Calculated properties

At the GGA-PBEsol level, hexagonal LaAuGe (space group P63/mmc, hexagonal) shows a V/N of 23 Å^3/atom. Experimentally, LaAuGe (P63mc) has a volume of 23.45 Å³/atom (diffraction).
At the HSE level, trigonal Zn4SSe3 (space group P3m1, trigonal) shows a lattice constant a of 3.979 Å, a length of lattice vector c of 13.05 Å, a D_calc of 4.924 g/cm^3, a mean NN distance of 2.421 Å and a minimum interatomic distance of 2.353 Å.
At the LDA level, rhombohedral RbNbCl6 (space group R-3, rhombohedral) shows a V/N of 25 Å^3/atom.
At the r²SCAN level, a Ge-on-In substitution (Ge(In)) in tetragonal Rh3In (space group I4/mmm, tetragonal) (1 of 8 replaced) shows a lattice constant a of 3.955 Å, a length of lattice vector c of 7.626 Å, a ⟨d_NN⟩ (dopant site, 12-fold coordination) of 2.707 Å and a relative change in volume per atom of -0.991 %.
According to PBEsol+DMFT, RuRh8 (space group I4/mmm) has a calculated E_gap of 0.0 eV.
According to r²SCAN, cubic NbFe2In(110) (space group Fm-3m, cubic) (slab thickness = 6.4 Å) (remark: doubtful: the reference from which the result counts may be unsound) has a surface energy γ of 1.5 J m-2.
According to HSE, rhombohedral Mg2Cd2Se3Te(11-20) (space group R3m, rhombohedral) (slab thickness = 4.3 Å) has a mean NN distance of 2.553 Å, a geometric slab thickness excluding atomic radii of 3.085 Å and a minimum interatomic distance of 2.494 Å.
According to rVV10, a Sb-on-Te substitution (Sb(Te)) (site 2 of 3) in trigonal Ti2Pt2Se5Te3 (space group P3m1, trigonal) (1 of 9 replaced) has a ΔE_sub of 0.1 eV.
According to WC, Li12Nb4PO13 (space group P1) (remark: doubtful) has a largest atomic spin magnetic moment of 0.003 μ_B.
At the r²SCAN level, cubic Mo3Ru (space group Pm-3n, cubic) shows a DOS near E_F (about ±0.4 eV) of 1.038 states/eV per atom.
According to SevenNet-0 (machine-learned potential), Be substituting for Ga (next to 3 As and 1 P) in InGa3PAs3 (space group Pmm2) (1 in 12) has a ΔE_sub of 0.2 eV.
According to MACE-MPA-0 (machine-learned potential), rhombohedral BaRhPt2Ga4 (space group R-3m, rhombohedral) has a lowest optical phonon frequency at Γ (imaginary shown as negative) of 53.10 1/cm.
At the HSE level, a neutral Mg-on-Hg antisite defect (Mg(Hg)) (site 2 of 2) in tetragonal MgCdHgTe3 (space group P-4m2, tetragonal) (pure-element reservoirs, 24-atom supercell) (remark: doubtful: it includes the strain energy of another functional's geometry) shows an E_form of -1.5 eV.
According to vdW-DF3-opt2, rhombohedral BaIrZnIn (space group R3m, rhombohedral) has a DOS near E_F (about ±0.4 eV) of 0.582 states/eV per atom.
At the GGA-PBEsol level, an Al-on-Sc substitution (Al(Sc)) in wolframite-type ScNbO4 (space group P2/c, monoclinic) (1 of 4 replaced) shows a ΔE_sub of 2.0 eV.
According to LDA, a Te-on-Se substitution (Te(Se)) in hexagonal SbSeCl (space group P63mc, hexagonal) (1 of 18 replaced) (remark: doubtful: it includes the strain energy of another functional's geometry) has a ΔE_sub of 0.3 eV.